compound; space group; case; functional; remark; result; experiment
Zr4Rh7Si6; Im-3m; -; r²SCAN; -; ΔHf -1.07 eV atom⁻¹; -
monocalcium aluminate; P2_1; -; r2SCAN+rVV10; -; ΔHf -3.35 eV atom⁻¹; CaAl2O4 (orthorhombic): formation enthalpy -2326 kJ/mol
Y3WO7; Cmcm; -; r2SCAN+U; -; calculated minimum vertical gap between the valence and conduction bands 1.50 eV; -
Ag3SbSe2S2; C2; -; r2SCAN+rVV10; -; "density ρ 5.69 g/cm3; E_hull (compound itself excluded from the hull) 44 meV per atom; energy of cohesion 3.11 eV atom⁻¹"; -
lead molybdenum sulfide Chevrel phase; -; -; G₀W₀@r2SCAN; -; "G0W0 band narrowing at the Fermi level (r2SCAN starting point) 0.00 %; r2SCAN+G0W0 occupied QP bandwidth 6.23 eV; Fermi-level renormalisation factor Z from single-shot GW on r²SCAN 0.662"; -
γ-tantalum oxynitride; -; -; Boltzmann equation in r2SCAN; -; "wave-like tunneling fraction of the lattice thermal conductivity at 300 K from the Boltzmann transport equation with r2SCAN 4.31 %; κph anisotropy ratio (max/min, 300 K, r2SCAN-BTE) 1.84; smallest principal value of the lattice thermal conductivity tensor at 300 K calculated with the r²SCAN functional 6.68 W/m·K; mean phonon Γ/ω at 300 K (r2SCAN BTE) 1.92 %; average lattice thermal conductivity at 300 K from the Boltzmann transport equation with r2SCAN 8.63 W/m·K"; -
La2MgTiO6; P21/c; -; r²SCAN; -; V/N 12.2 Å³ per atom; volume 12.10 Å³/atom (diffraction)
Ti6C5; C2/m; -; r²SCAN; -; "density ρ 4.72 g/cm3; E_hull (compound itself excluded from the hull) -23 meV per atom; energy of cohesion 6.99 eV atom⁻¹; electronic DOS g(EF) 0.27 per eV per atom"; -
germanium diselenide; Fdd2; gap: HSE06, wavelength: 633, pitch: 285, height: 316; an index that was given by hand; with an index that was given by hand; "zone efficiency of a planar lens at 633 nm 80 %; 633 nm refractive index (RI) of the film 3.00; k (film, λ = 633 nm) 0.00"; -
W2MoMn3B4; Amm2; -; r²SCAN; -; V/N 10.3 Å³ per atom; -
wurtzite-stannite Cu2CdSiSe4; -; -; DD-RSH-CAM with spin-orbit coupling; -; calculated Eg^dir − Eg (DD-RSH-CAM) 0.00 eV; -
Ag2InF6; P42/mnm; -; r²SCAN; -; V/N 15.1 Å³ per atom; -
TbPd2Cu3; P6/mmm; (20-21) surface; r²SCAN; -; surface energy 1.55 J/m2; -
AgGaAl4S8; P-42m; -; r²SCAN; -; V/N 21.7 Å³ per atom; -
calcium titanium silicate; C2/c; -; DD-r2SCANH; -; calculated bandgap 5.73 eV; -
Cs2Sr(CO3)2; R-3m; -; Boltzmann equation in r2SCAN; -; mean phonon Γ/ω at 300 K (r2SCAN BTE) 14.80 %; -
Y4Ga4O11; P1; -; r²SCAN; -; "density ρ 6.06 g/cm3; E_hull (compound itself excluded from the hull) 144 meV per atom; energy of cohesion 5.96 eV atom⁻¹"; -
chalcopyrite magnesium silicon arsenide; -; -; an independent-particle absorption spectrum (r2SCAN+rVV10, shifted to G0W0's gap); -; "static birefringence Δn (IPA) 0.024; polarization anisotropy of the absorption onset 0.23 eV; n(0) (IPA) 2.85; electronic contribution to the relative permittivity at the independent-particle level 8.15; calculated blueshift of the optical absorption onset from the electronic band gap 0.82 eV"; -
α-BaZn2As2; Pnma; -; HSE; -; "calculated minimum vertical gap between the valence and conduction bands 0.72 eV; calculated Eg (with SOC) 0.65 eV"; BaZn2As2 (tetragonal ThCr2Si2-type (beta), I4/mmm): band gap 0.23 eV (ceramic, four-probe dc conductivity)
NaLa2TaO6; P2_1/c; -; r²SCAN; -; electronic contribution to the dielectric constant from r2SCAN 4.22; -
Al2VO5; Cmcm; (001) facet; r²SCAN; -; surface energy 1.04 J/m2; -
FeAs4; C222_1; -; r²SCAN; -; V/N 17.5 Å³ per atom; -
Ca3In2O6; Pmc2_1; (110) facet; r²SCAN; -; surface energy 1.41 J/m2; -
TaNiAl; Amm2; -; r²SCAN; -; "elastic shear modulus 115 GPa; Young's modulus of elasticity 287 GPa"; -